DFT (PBE) predicts that monoclinic HfSiO₄ (space group No. 12) (same cell size and shape as HfTiO₄) (remark: without LO-TO splitting) has a highest Γ-point phonon frequency of 704 cm⁻¹. Measurements on unstrained HfSiO4 (I41/amd) find a highest zone-centre phonon of 1022 cm⁻¹ (powder, Raman spectroscopy). DFT (PBE) predicts that orthorhombic Y₅Fe₅In (space group No. 63) has a V/N of 20.6 Å^3/atom. MACE-MPA-0 (machine-learned potential) predicts that L21 TmAg₂In has a formation enthalpy of -0.36 eV/atom. PET-OMat-S (machine-learned potential) predicts that InAlN2 (space group Cm) (-2.25% uniaxial strain along [010]) has a strain energy of 4.684 meV atom⁻¹ and a uniaxial stress σ (positive in tension) of -5.126 GPa.